amorphous In-Ga-Zn oxide (In:Ga:Zn = 1:2:1), O atom (neighbours Ga at 1.85 Å (which has 4 O), Zn at 1.93 Å (4 O), Zn at 1.98 Å (5 O); 2.59 Å from the defect) at interstitial H (charge 0; as H on metal; nearest metals Zn at 1.7 Å, Ga at 2.3 Å, Ga at 2.6 Å, Ga at 2.9 Å and Ga at 3.0 Å)
functional: HSE06 on r2SCAN geometries
remark: a learned potential made the glass; this form is never the stable one in HSE06
isotropic ¹⁷O hyperfine coupling: -15.3 MHz
principal ¹⁷O hyperfine value (smallest in size): -0.3 MHz
principal ¹⁷O hyperfine value (middle in size): -0.5 MHz
principal ¹⁷O hyperfine value (largest in size): -44.9 MHz

gas-phase reaction PH2(NMe2) → PH + HNMe2
functional: ωB97M-V//PBE0-D3(BJ)
remark: not checked against measurements; the saddle lies below the separated products; the products need a change of spin
activation enthalpy at 298 K (one step): 214.8 kJ/mol
Gibbs energy of activation at 298 K and 1 bar (one step): 216 kJ/mol
Gibbs energy of activation at 500 K and 1 bar (one step): 217 kJ/mol
Gibbs energy of activation at 700 K and 1 bar (one step): 218 kJ/mol

amorphous oxide of Ga and Zn in the atomic ratio 1:5, O atom (bonded to 2 Ga and 2 Zn at 1.90 to 2.15 Å), melt-quench model no. 1, without defects
functional: HSE06 on r2SCAN geometries
remark: such values missed their lab check; a learned potential made the glass; the sign means little, as η is near 1
quadrupole coupling C_Q of ¹⁷O: -2.88 MHz

surface reaction AlH(CH$_{3}$)$_{2}$Br_ads → AlH(CH$_{3}$)$_{2}$_ads + Br_ads on Al$_{3}$Sc(111), Al/Sc termination
functional: harmonic transition-state theory on r2SCAN+rVV10//rev-vdW-DF2
remark: the same calculation in rev-vdW-DF2 missed its lab check on barriers; no saddle, as the path falls straight to the products
log10 of the forward rate constant in s⁻¹ (200 °C): 12.2
log10 of the forward rate constant in s⁻¹ (300 °C): 12.1
log10 of the forward rate constant in s⁻¹ (400 °C): 12.0
log10 of the backward rate constant in s⁻¹ (300 °C, per site at unit coverages): 9.7

WAlB MAB phase
functional: r²SCAN
lattice constant a: 3.2034 Å
lattice constant b: 13.911 Å
lattice constant c: 3.1062 Å
observed: a = 3.202, b = 13.906, c = 3.102 Å (single crystal, 293 K, single-crystal diffraction, on the paper's own axes)

bare Ru(0001), tricarbonyl(trimethylenemethane)ruthenium adsorbed on a full inhibitor layer of isopropanol (bound by iPrOH → C3H7O* + ½ H2; 3.8 per nm²), less one molecule per cell,, 1.57 nm² cell
functional: r2SCAN+rVV10
remark: the inhibitors move aside, over an unknown barrier
shortest distance from the molecule's C to the surface's Ru: 1.92 Å
height of the precursor's Ru above the undisturbed layer's top heavy atom: -1.4 Å
net Bader charge of the adsorbed molecule: -1.28 e

wurtzite ZnO (P63mc), Sb on Zn's site, charge +2, spin 1/2, about C3v symmetry, nucleus: Zn with 4 O at 1.93 to 2.09 Å, 3.35 Å from the atom with the most spin, mean of 3 alike
functional: r2SCAN on HSE06 geometries
remark: this charge is never the stable one; the isotropic part lacks core polarization
isotropic ⁶⁷Zn hyperfine coupling a: 0.81 MHz
axial ⁶⁷Zn hyperfine coupling b (A∥ = a + 2b): 0.34 MHz

aqueous cleavage of the Al-O bond of Al(OH)2(H2O)-OSi(OH)3 (a cluster model of a silicate of Al) by water, 3 extra explicit H2O, pure water, hydrolysis reaction
functional: r2SCAN-D4/SMD//B3LYP-D4
remark: this method missed its lab check; includes the metal's uptake of water; the metal may hold too few waters; forms with a further bridge, which can be much lower, were left out
Gibbs energy of the reactant complex relative to the separated reactants (25 °C): -25.2 kJ/mol
Gibbs energy of the transition state relative to the separated reactants (Al-O breaks, 25 °C): 15.4 kJ/mol
Gibbs energy of the product complex relative to the separated reactants (25 °C): -2.3 kJ/mol

Sn-substitutional Ge in freestanding ML SnO
functional: r2SCAN+rVV10 + SOC
remark: one charge is never the lowest in HSE06 (negative U); such values missed their lab check
transition level above valence band (+1/0): 0.08 eV
transition level below conduction band (+1/0): 3.33 eV
transition level relative to the vacuum level (+1/0): -5.78 eV

Ti–Pd pair (neutral atoms, isolated), lowest electronic state found, head-on collision, vs. center-of-mass energy
functional: scalar-relativistic MP2
remark: not checked against measurements; far from CCSD(T), as second order isn't enough
distance of closest approach (at 10 eV): 1.430 Å

titanium nitride TiN (Fm$\bar{3}$m, cubic), (223) surface, miscut from nitrogen-terminated (111), not reconstructed, second most favorable edge in PBEsol at the middle of the chemical potential range, most undercoordinated atom Ti with 3 neighbors, 1.3 N atoms per period short of the bulk-plus-terrace count
functional: RPBE on rescaled PBEsol geometries
remark: not checked against measurements; a single point with large forces left, so relaxing it would change the energy
surface energy (chemical potentials midway between the pure elements' limits): 2.59 J/m²

Ni on the Al site at the (101)[010] symmetric tilt grain boundary of θ-CuAl$_{2}$, GB solute coverage = 4.34 atoms nm⁻²
functional: r2SCAN + Landauer transport
remark: this method missed its lab check on pure metals' clean boundaries; a lower structure of the clean boundary exists; the functionals differ widely on the added resistance; may not be converged
specific resistance added to the clean boundary's: 0.030 fΩ m²
specific resistance: 0.699 fΩ m²
mean electron reflection probability: 40.6 %
Landauer conductance per area: 0.5806 ×10¹⁵ S/m²

m-hafnia, Tc on the Hf site, spin state with total moment 1 μB for defect charge +2 and 2 μB for defect charge +1
functional: r²SCAN
remark: the host also self-traps holes; such energies were too low in their lab check
vertical photoionization energy (hole release from charge +2): 1.43 eV

fluorite-type PtSn$_{2}$, structure optimized with r2SCAN
functional: r2SCAN + SOC + Boltzmann transport with a constant relaxation time
remark: the same calculation in r2SCAN missed its lab check on Hall coefficients for a constant mean free path; the mean Hall coefficient's sign depends on the scattering that is assumed
ordinary weak-field Hall coefficient at 295 K (negative if electron-like): 1.04 ×10⁻¹⁰ m³/C

(0001) surface of LaF$_{3}$, reaction La* + 3 F* + NH3(g) → La vacancy + LaF3(NH3)(g) at a top La atom (originally bonded to 9 F), periodic surface cell, 1.33 nm² in area
functional: r2SCAN+rVV10
remark: not checked against measurements
overall reaction energy per atom removed: 5.35 eV

splitting in aqueous solution, by the F⁻ anion with the NH$_{4}$⁺ cation, of the Si–N bond in the SiF$_{3}$-N(SiH$_{3}$)$_{2}$ cluster used to model silicon nitride, associative route in 1 M pre-associated etchant with 3 extra explicit solvent waters
functional: ωB97M-V/SMD//B3LYP-D4
remark: this method missed its lab check
Gibbs energy of the fourth transition state relative to the separated reactants (2 H transfers, 25 °C): -5.2 kJ/mol
Gibbs energy of the fourth intermediate relative to the separated reactants (adduct, 25 °C): -37.3 kJ/mol
Gibbs energy of the fifth transition state relative to the separated reactants (Si-N breaks, 25 °C): -32.4 kJ/mol
Gibbs energy of the product complex relative to the separated reactants (25 °C): -51.1 kJ/mol

regular network O atom close to the interface of amorphous HfO$_{2}$ on amorphous InGa$_{3}$Zn$_{2}$O$_{8}$, 2.0 Å into the amorphous HfO2 from interface 2, total charge +1, reaction: O-H → H on another O, sought towards the channel's middle
functional: r2SCAN + transition-state theory with a kT/h prefactor
remark: one path at one site in one model; not checked against measurements
log10 of the zero-point-corrected forward rate per second (at 125 °C): 1.4
log10 of the zero-point-corrected forward rate per second (at 400 °C): 6.3
log10 of the zero-point-corrected reverse rate per second (at 125 °C): 7.9
log10 of the zero-point-corrected reverse rate per second (at 400 °C): 10.2

the gas-phase ligand exchange MoI4 + SiH2Cl2 → MoClI3 + SiH2ClI
functional: r2SCAN-D4//ωB97X-D3(BJ)
remark: not checked against measurements
reaction enthalpy at 298 K: 23.4 kJ/mol

OH-terminated m-ZrO$_{2}$($\bar{1}$11) (4.5 bridging OH nm⁻²)
functional: r2SCAN on r2SCAN+rVV10 geometries
electronic dielectric constant (in the middle of a thin slab, along its normal): 4.9

zinc-blende InP (F-43m), Sn on P's site, charge -1, no free-carrier scattering
functional: r2SCAN + T-matrix and Boltzmann transport
remark: this method missed its lab check on dopants that give free carriers; the defect's scattering is probably a little low
threshold defect concentration (lowering the lattice thermal conductivity at 300 K by 10%): 1.6e+18 cm⁻³
threshold defect concentration (lowering the lattice thermal conductivity at 300 K by 50%): 4.1e+19 cm⁻³

bare alpha-Al$_{2}$O$_{3}$ (0001), C atom (bonded to 2 H, C and S) of intact adsorbed EtSH, coverage 0.73 × 10¹⁴ cm⁻²
functional: r2SCAN on r2SCAN+rVV10 geometries
Bader charge of C (ground state): -0.10 e
Bader charge of C (with the core hole, counting its charge): -1.08 e
adsorbate's gain of Bader electrons with the core hole (which overstates the charge transfer): 0.11

NF$_{2}$⁺ formation from an isolated N$_{2}$F$_{4}$ molecule (e⁻ + N$_{2}$F$_{4}$ → NF$_{2}$ + NF$_{2}$⁺ + 2e⁻), parent molecule: tetrafluorohydrazine
functional: PBE0-D3(BJ)//ωB97X-D3(BJ)
thermochemical threshold energy at 0 K: 12.32 eV

amorphous oxide of Ga and Zn in the atomic ratio 1:1, O atom (bonded to 2 Ga and 1 Zn; 2.76 Å from the defect) at interstitial H (charge -1; as H on metal; nearest metals Zn at 1.7 Å, Zn at 1.9 Å, Ga at 2.4 Å, Ga at 3.2 Å and Zn at 3.3 Å)
functional: LAK on r2SCAN geometries
remark: such values missed their lab check; a learned potential made the glass; usually not the lowest form at this charge
quadrupole coupling C_Q of ¹⁷O: 4.58 MHz

gas-phase dissociative electron attachment e⁻ + Ru(CO)3(tBu-dad) → Ru(CO)3⁻ + tBu-dad, tBu-dad: 1,4-di-tert-butyl-1,4-diazabutadiene
functional: B2GP-PLYP-D3(BJ)//ωB97X-D3(BJ)
remark: not checked against measurements; spin-contaminated
thermochemical threshold energy at 0 K: 0.59 eV